Formula & Space group & Case & experiment & Method & Cell volume per atom [Å3/atom] \\
\hline
C₅N₄Cl₈ & P4̄ & - & - & r²SCAN+rVV10 & 22.0 \\
Eu3Lu3O2N4 & P4/mmm & - & - & r²SCAN & 14.7 \\
ZnCdS₂Cl & P3̄m1 & - & - & rev-vdW-DF2 & 22.5 \\
CoNiGe & P63/mmc & - & - & r²SCAN & 11.6 \\
Er2RhPd & P4/mmm & - & - & r²SCAN & 19.8 \\
K₂PoI₆ & P4₂/m & - & - & r²SCAN+rVV10 & 46.3 \\
monoclinic Na3YCl6 & P21/c & - & volume 25.23 Å³/atom (293 K, diffraction) & r²SCAN & 25.0 \\
BaMnS6 & R-3 & - & - & r²SCAN & 22.1 \\
Fe₃Br₅F₂ & C2/m & - & - & r²SCAN+U+rVV10 & 23.9 \\
FeHf(BO3)2 & R-3 & - & - & PBE & 10.3 \\
SiO₂ & C2/c & - & volume 12.67 Å³/atom (298 K, diffraction) & PBE & 13.7 \\
KOCN & R3m & - & - & r²SCAN & 19.8 \\
Li₂CO₃ & C222₁ & - & Li2CO3 (C2/c): volume 9.88 Å³/atom (diffraction) & r²SCAN & 9.8 \\
CuSbOS & Pmn2₁ & - & - & HSE06 & 15.8 \\
PdCl₂ & C2/m & - & PdCl2 (Pnnm): volume 23.33 Å³/atom (diffraction) & r²SCAN+rVV10 & 22.6 \\
NiAs-type CrTe & P63/mmc & - & volume 21.31 Å³/atom (diffraction) & PBE & 23.2 \\
NaK₄As₂ & R3̄m & - & - & r²SCAN+rVV10 & 40.4 \\
BNI & Aem2 & - & - & rev-vdW-DF2 & 20.1 \\
VCuRb₂S₄ & Fddd & - & volume 26.55 Å³/atom (293 K, diffraction) & r²SCAN+rVV10 & 25.9 \\
VSbO₄ & P4̄2₁m & - & - & r²SCAN & 11.0 \\
HfBBi & P63/mmc & no spin & - & r²SCAN+rVV10 & 18.6 \\
BP & I-43d & - & BP (F-43m): volume 11.68 Å³/atom (diffraction) & HSE06 & 11.4 \\
MoZrF₆ & I4/mmm & - & - & r²SCAN & 20.1 \\
A15 Ti3Ir & Pm-3n & - & volume 15.64 Å³/atom (diffraction) & r²SCAN & 15.7 \\
Ag₂S & P4/nmm & - & Ag2S (P21/c): volume 17.97 Å³/atom (diffraction) & r²SCAN+D4 & 21.8 \\
Al₂MgS₄ & R3̄m & - & Al2MgS4 (Pnma): volume 19.10 Å³/atom (diffraction) & r²SCAN+rVV10 & 20.5 \\
cubic perovskite MnTlCl₃ & - & - & - & PBE+U & 26.6 \\
Li10Ni27Sn3O40 & P1 & - & - & r²SCAN+U & 9.2 \\
RhBe2 & Cmcm & - & - & r²SCAN & 9.8 \\
LaRh2Ir3 & P6/mmm & - & - & r²SCAN & 17.5 \\
Ti6NiTe & Pm-3 & - & - & PBE & 16.4 \\
Tl2ReF6 & P-3m1 & - & - & r²SCAN & 16.6 \\